Simulation summary

* Co2CuSn [Amm2]: vdW-DF-cx calculated E<sub>gap</sub> 0.00 eV
* Cu<sub>3</sub>In [Pmmn, #59]: r²SCAN calculated E<sub>gap</sub> 0.00 eV
* LaSc2Si [Cmcm]: HISS calculated E<sub>gap</sub> 0.00 eV
* β-Ti<sub>3</sub>Au [Pm-3n, #223]: GGA-PBEsol calculated E<sub>gap</sub> 0.00 eV; vs measured: band gap 0 eV (A15, a metal, no gap)
* Ca<sub>2</sub>MoSeO<sub>8</sub> [I-4, #82], SL with (m, n) = (1, 1): HSE calculated E<sub>gap</sub> 5.54 eV
* MnFe2Si [P4/mmm]: PBEsol+DMFT calculated E<sub>gap</sub> 0.00 eV
* ZrTi<sub>2</sub>NiSi<sub>4</sub> [Pm, #6]: DFT-LDA calculated E<sub>gap</sub> 0.00 eV
* Ti<sub>4</sub>AlGaO<sub>2</sub> [P-3m1, #164], SL with (m, n) = (2, 2): HSE calculated E<sub>gap</sub> 0.00 eV
* ordered InBr<sub>0.5</sub>Cl<sub>0.5</sub> [Pmmm, #47], SL with (m, n) = (3, 3): HSE calculated E<sub>gap</sub> 1.98 eV
* CeCoSiH [P4/nmm]: SCAN calculated E<sub>gap</sub> 0.00 eV
* MgSnSi<sub>2</sub>O<sub>6</sub>, nanosheet: HSE06+D3 calculated E<sub>gap</sub> 4.53 eV
* delafossite AgAlO2 [R-3m]: optB86b-vdW calculated E<sub>gap</sub> 1.56 eV; vs measured: band gap 3.2 eV (3-layer polytype, powder, diffuse reflectance)
* 2H-tungsten telluride: HSE calculated E<sub>gap</sub> 1.27 eV; vs measured: WTe2 (1T', 6-layer polytype): band gap 0.06 eV (quantum spin Hall monolayer on bilayer graphene/6H-SiC, ARPES)
* V<sub>10</sub>PtRh [Pmmm, #47], SL with (m, n) = (1, 1): LDA (VWN) calculated E<sub>gap</sub> 0.00 eV
* BaSrCd<sub>2</sub>Sb<sub>4</sub> [P4mm, #99], SL with (m, n) = (1, 1): r²SCAN calculated E<sub>gap</sub> 0.00 eV
* AuIn2 [P63/mmc]: SOGGA calculated E<sub>gap</sub> 0.00 eV; vs measured: AuIn2 (Fm-3m): band gap 0 eV (a metal, no gap)
* LiLa<sub>2</sub>AuO<sub>2</sub>TeS [Pm, #6], SL with (m, n) = (2, 2): GGA-PBEsol calculated E<sub>gap</sub> 1.24 eV
* SrNiCuAu [Pm, #6], SL with (m, n) = (1, 1): vdW-DF-cx calculated E<sub>gap</sub> 0.00 eV
* Hf<sub>2</sub>CrCd [P4/mmm, #123]: PBEsol+DMFT calculated E<sub>gap</sub> 0.00 eV
* WPd<sub>4</sub> [I4/m, #87]: r²SCAN calculated E<sub>gap</sub> 0.00 eV
* ZrSnSi<sub>2</sub>O<sub>8</sub> [P2/c, #13], SL with (m, n) = (2, 2): DD-RSH-CAM calculated E<sub>gap</sub> 5.72 eV
* 3R-NbSe2 [R3m]: GFN1-xTB (tight binding) (remark: doubtful: it relaxed to a cell whose proportions differ from the given one's by over 8%) calculated E<sub>gap</sub> 0.00 eV; vs measured: NbSe2 (trigonal prismatic polymorph): band gap 0 eV (a metal, no gap)
* Sc<sub>2</sub>ZrO [P6<sub>3</sub>/mmc, #194]: MS2 calculated E<sub>gap</sub> 0.00 eV
* SrCdSb<sub>2</sub> [P4/nmm, #129]: PBEsol+D3(BJ) calculated E<sub>gap</sub> 0.00 eV
* PbSnSe<sub>2</sub> [R3m, #160]: MN15 calculated E<sub>gap</sub> 1.84 eV
* NbVSe<sub>4</sub> [R3m, #160], SL with (m, n) = (1, 1): HSE06+D3(BJ) calculated E<sub>gap</sub> 0.00 eV
* ZrCuSiAs-type LaZnAsO [P4/nmm]: HSE calculated E<sub>gap</sub> 1.36 eV; vs measured: band gap 1.5 eV (tetragonal ZrCuSiAs-type, quoted from earlier work)
* Al2Ga2N2PAs [Cm], 2 + 2 superlattice: HSE calculated E<sub>gap</sub> 0.00 eV
* Cs<sub>2</sub>BiSbTe<sub>4</sub> [Pm, #6], SL with (m, n) = (2, 2): PBEsol+D3(BJ) calculated E<sub>gap</sub> 0.71 eV
* LuTaN<sub>2</sub> [P6<sub>3</sub>/mmc, #194]: GGA-PBEsol calculated E<sub>gap</sub> 0.00 eV
* HfZrZnN [Amm2, #38], SL with (m, n) = (1, 1): DFT-LDA calculated E<sub>gap</sub> 0.00 eV
* cadmium cyanamide (CdCN<sub>2</sub>) [R-3m, #166]: DFT-LDA calculated E<sub>gap</sub> 2.21 eV